Within WC, thenardite (Na$_{2}$SO$_{4}$) is found to have a volume of 12.8 Å³ per atom. In the lab, it shows a volume of 12.67 Å³/atom (diffraction). Within hybrid DFT (HSE06), cubic PbRuO$_{3}$ (space group Pm$\bar{3}$m) (P = 2.5 GPa) is found to have a net magnetic moment of 0.40 μB per atom. Within DFT (r2SCAN), body-centered cubic Ta (P = 2 GPa) is found to have a density of states within about 0.2 eV of the Fermi level of 1.242 states/eV per atom, a mean Fermi velocity of 6.245 10⁵ m/s, a shear modulus (Hill average) of 73.37 GPa, a Young's modulus (Hill average) of 197.3 GPa, an elastic constant C11 of 292.9 GPa and an elastic constant C12 of 171.1 GPa. As measured, Ta (Im-3m) at ambient pressure has a C12 of 161 GPa (single crystal, 300 K). As measured, Ta (bcc, Im-3m) at ambient pressure has a shear modulus of 69.2 GPa (polycrystal, 298 K). As measured, Ta (body-centered cubic, Im-3m) at ambient pressure has a Young's modulus of 186 GPa (298 K). As measured, Ta (cubic, Im-3m) at ambient pressure has a C11 of 260.23 GPa (single crystal, 298 K). Within PET-MAD-S 1.6 (machine-learned potential), Si5GeN8 (space group Pm) (+1.5% biaxial strain in the (001) plane) is found to have an energy relative to the unstrained cell of 6.256 meV/atom and a mean in-plane stress, positive in tension of 6.204 GPa. Sc2ZnSi (space group P4/mmm) (at 6 GPa) was studied in DFT-PBEsol, where its lattice constant a equals 3.270 Å, its lattice constant c equals 6.186 Å, its density equals 4.604 g/cm³, its mean distance to the nearest neighbour equals 2.779 Å, its shortest distance from Si to its first shell of neighbours equals 2.776 Å and its longest distance from Si to its first shell of neighbours equals 3.270 Å. face-centered cubic Au was studied in revPBE, where its volume equals 18.6 Å³ per atom. When it is measured, the volume is 16.96 Å³/atom (diffraction). monoclinic Hf$_{3}$Nb$_{3}$C$_{2}$N$_{4}$ (space group Cm) was studied in DFT-PBEsol, where its density of states within about 0.4 eV of the Fermi level equals 0.330 states/eV per atom and its energy relative to the C2/m order with 50% unlike pairs equals -2.355 meV/atom. Within PBE+D4, orthorhombic Zn$_{5}$Hg$_{2}$SeTe$_{6}$ (space group Imm2) is found to have a mean electron effective mass of 0.04 electron masses. An atomically thin sheet of TaRhTe$_{4}$ was studied in DFT-PBE (remark: doubtful), where its work function equals 4.45 eV. RbAgO (space group I4/mmm) (-1% biaxial strain in the (001) plane) was studied in DFT-PBEsol, where its volume equals 23.5 Å³ per atom. In the lab, unstrained RbAgO (I4/mmm) shows a volume of 23.74 Å³/atom (diffraction). hexagonal AuCu$_{3}$In$_{2}$ (space group P$\bar{6}$m2) was studied in revPBE, where its density of states within about 0.2 eV of the Fermi level equals 0.211 states/eV per atom. Within DFT-PBE, orthorhombic Rb$_{2}$VPAs (space group Immm) (P = 3 GPa) is found to have a net magnetic moment of 0.40 μB per atom. trigonal Ga$_{2}$AlN$_{3}$ (space group P3m1) (biaxially strained by -1.5% in the (0001) plane) was studied in PW91, where its calculated band gap equals 2.46 eV. Measurements on Ga2AlN3 (alloy, P63mc) find a band gap of 4.09 eV (film, photoluminescence peak). hexagonal MgSnSeTe (space group P$\bar{6}$m2) was studied in r2SCAN+rVV10, where its density of states within about 0.2 eV of the Fermi level equals 0.516 states/eV per atom. Within DFT-PBE, cubic GaSb$_{3}$N$_{4}$ (space group P$\bar{4}$3m) is found to have a density of states within about 0.2 eV of the Fermi level of 0.433 states/eV per atom. orthorhombic Mn$_{2}$Co$_{2}$SiGe (space group Pmc2$_{1}$) was studied in DFT-PBE, where its formation energy equals -0.31 eV per atom. Co4GeSi3 (space group P21) (+6.75% shear strain between [100] and [010]) was studied in SevenNet-l3i5 (machine-learned potential), where its energy relative to the unstrained cell equals 14.12 meV/atom and its shear stress equals 5.861 GPa. tetragonal SrTiO$_{3}$ (space group I4/mcm) ([001] axis strained uniaxially by +2%) was studied in DFT (LDA), where its energy relative to the unstrained cell equals 4.030 meV/atom and its uniaxial stress, positive in tension equals 5.479 GPa. trigonal MgZn$_{2}$O$_{3}$ (space group P3m1) (+1.5% biaxial strain in (0001), no Poisson relaxation) was studied in HSE06@PBE, where its calculated smallest direct gap equals 2.936 eV. As measured, MgZn2O3 (alloy, P63mc) has a band gap of 3.99 eV (film, optical transmission). HfNb5N6 (space group C2/m) (-1.5% uniaxial strain along [100]) was studied in DFT-PBE, where its volume equals 11.0 Å³ per atom. Ca2ZrTiO6 (space group P4/mmm) was studied in DFT-PBE, where its lowest optical phonon at the zone centre (negative if imaginary) equals -206.1 cm⁻¹. rhombohedral YAlO$_{3}$ (space group R$\bar{3}$c) was studied in GW (G0W0 from PBEsol), where its calculated smallest direct gap equals 7.281 eV. triclinic Be$_{4}$I$_{5}$Br$_{3}$ (space group P1) was studied in r2SCAN+D3(BJ), where its mean electron effective mass equals 0.87 electron masses. Within MACE-MPA-0 (machine-learned potential), PbTiO2Te (space group P4/mmm) is found to have a lowest optical phonon at the zone centre (negative if imaginary) of -465.1 cm⁻¹. YAlB2N4 (space group Pm) was studied in PET-OMat-S (machine-learned potential), where its lowest optical phonon at the zone centre (negative if imaginary) equals 67.79 cm⁻¹. orthorhombic Ta$_{2}$WMoSi$_{8}$ (space group Cmm2) (-3% biaxial strain in (100), no Poisson relaxation) was studied in DFT-PBE, where its density of states within about 0.4 eV of the Fermi level equals 0.226 states/eV per atom, its energy relative to the unstrained cell equals 47.63 meV/atom and its mean in-plane stress, positive in tension equals -19.36 GPa. Within DFT-PBEsol, tetragonal Pb$_{3}$ZrTi$_{2}$O$_{9}$ (space group P4mm) (+2% biaxial strain in (001), no Poisson relaxation) is found to have a mean distance to the nearest neighbour of 2.056 Å, a shortest distance from Ti to its first shell of neighbours of 1.763 Å and a longest distance from Ti to its first shell of neighbours of 2.033 Å. Within DFT (r2SCAN), monoclinic Ti$_{2}$PtPdSi$_{4}$ (space group Pm) (P = 5 GPa) is found to have a lattice constant a of 4.693 Å, a lattice constant b of 3.737 Å, a lattice constant c of 6.511 Å, a density of 7.410 g/cm³, a mean distance to the nearest neighbour of 2.414 Å and a shortest distance from Pd to its first shell of neighbours of 2.406 Å. trigonal ScGaN$_{2}$ (space group P3m1) (biaxially strained by +2% in the (11$\bar{2}$0) plane) was studied in DFT-PBE, where its mean electron effective mass equals 0.20 electron masses. Within MACE-MPA-0 (machine-learned potential), tetragonal Ni$_{2}$In$_{2}$SnSb (space group P$\bar{4}$m2) (remark: without LO-TO splitting) is found to have a highest zone-center phonon frequency of 171 cm⁻¹. monoclinic SnPtS$_{2}$Se$_{2}$ (space group P2/m) was studied in PBE+D3(BJ), where its formation energy equals -0.46 eV per atom. Within DFT-PBE, monoclinic ZrWGa$_{6}$ (space group C2/m) is found to have a volume of 16.4 Å³ per atom.